First-principles data

Ba3SrNb2O9 in P-3m1 (+2.4% uniaxial strain along [11-20]) was studied in DFT-PBEsol (remark: doubtful), where its hole mass (harmonic mean over directions) equals 1.802 m_e.
WSnS4 in Cm, #8 was studied in HSE12+SOC, where its calculated band gap equals 0.00 eV.
Within r2SCAN+rVV10, CsTaCl6 in C2/m is found to have a calculated band gap of 3.25 eV.
Within DFT-HSE06, Nb7Ni in Im-3m, #229 is found to have a calculated band gap of 0.00 eV.
Within DFT-HSE06, Co2BiSbO6 in R-3, #148 is found to have a net magnetic moment of 0.60 μB/atom.
MnS2 (manganese disulfide) in P63mc, #186 was studied in LDA+SOC, where its density of states within about 0.2 eV of the Fermi level equals 0.650 states/eV per atom, its largest spin moment on one atom equals 2.600 μB and its largest orbital moment on one atom, in size equals 0.003 μB. When MnS2 (Pa-3) is measured, the ordered moment is 5 μB (for Mn, 4.2 K).
Within rVV10, C8H6I4 in P-1, #2 (1.5 GPa) is found to have a calculated smallest direct gap of 2.155 eV.
Sr3Fe2O4F2 in I4/mmm was studied in DFT-r2SCAN, where its transverse speed of sound in a polycrystal equals 2.801 km/s and its elastic Debye temperature equals 388.1 K.
Within MACE-MPA-0 (machine-learned potential), Pb3Ge5 in R3m, #160 is found to have a shear modulus (Hill average) of 6.39 GPa, a Young's modulus (Hill average) of 18.17 GPa, an elastic constant C11 of 61.43 GPa, an elastic constant C12 of 27.77 GPa, an elastic constant C13 of 28.28 GPa and an elastic constant C33 of 59.55 GPa.
Within PBE0-1/3, C16H8Te3 in P212121, #19 is found to have a calculated band gap of 3.98 eV.
Within PET-OMAD-S (machine-learned potential), V2GaGe in P63/mmc, #194 (remark: without LO-TO splitting) is found to have a highest zone-center phonon frequency of 346 cm-1.
ordered InAs0.2Sb0.8 in R3m, #160 (+4.5% (0001) biaxial strain) was studied in DFT-r2SCAN, where its strain normal to the (0001) plane equals -2.468 %.
α′-CoFe was studied in DFT-HSE06, where its density of states within about 0.2 eV of the Fermi level equals 0.160 states/eV per atom, its spin polarisation near the Fermi level equals 46.52 % and its largest spin moment on one atom equals 3.288 μB. As measured, it has an ordered moment of 2.9 μB (for Fe).
Within PET-MAD-S 1.6 (machine-learned potential), HfAl2Ta6C6 in Immm, #71 is found to have a formation energy of -0.48 eV/atom.
Within DFT-HSE06, LuScCu2O2Se2 in P4mm, #99 is found to have a calculated smallest direct gap of 2.328 eV and a median energy of the optical transitions of 6.385 eV.
fluorite-type PtSn2 in Fm-3m, #225 was studied in MS1, where its volume equals 22.2 Å³/atom. Experimentally, PtSn2 (Fm-3m) has a volume of 22.19 Å³/atom (diffraction).
CuBiW2O8 in P1, #1 (10 GPa) was studied in PET-MAD-S 1.6+D3(BJ) (machine-learned potential), where its volume equals 11.4 Å³/atom. As measured, CuBiW2O8 (P1) at ambient pressure has a volume of 13.12 Å³/atom (diffraction).
FeCo3Ni3 in Cm, #8 was studied in MACE-MPA-0 (machine-learned potential), where its lowest optical phonon at the zone centre (negative if imaginary) equals 120.5 cm⁻¹.
Within SevenNet-0 (machine-learned potential), Nb2V3Mo in R-3m, #166 is found to have a formation energy of -0.09 eV/atom.
Ti2Co3Cu in R-3m, #166 was studied in PET-OMat-S (machine-learned potential), where its elastic constant C44 equals 68.87 GPa, its Poisson's ratio (Hill average) equals 0.307, its longitudinal speed of sound in a polycrystal equals 6.069 km/s, its transverse speed of sound in a polycrystal equals 3.200 km/s and its elastic Debye temperature equals 458.1 K.
Rb2CaMgSb2 in P-4m2, #115 (under uniaxial strain of -1% in the [001] direction) was studied in DFT-r2SCAN, where its energy relative to the unstrained cell equals 0.328 meV/atom and its uniaxial stress, positive in tension equals -0.268 GPa.
Y2TiCu6 in P6/mmm, #191 was studied in AM05, where its calculated band gap equals 0.00 eV.
Within CAM-B3LYP, In3GaP2Bi2 in Amm2 is found to have a calculated smallest direct gap of 0.944 eV.
Within PET-MAD-S 1.6 (machine-learned potential), Ge2BiSbS6 in Cm, #8 is found to have a formation energy of -0.26 eV/atom.